Simulation summary

PET-OMat-S (machine-learned potential) predicts that NaCl-type gallium nitride has a volume per atom of 9.8 Å³/atom. As measured, GaN (P63mc) has a volume of 11.52 Å³/atom (diffraction).

DFT-PBE gives AuZn [P6_3/mmc] a volume per atom of 19.2 Å³/atom. In experiments on AuZn (Pm-3m), the volume is 15.48 Å³/atom (diffraction).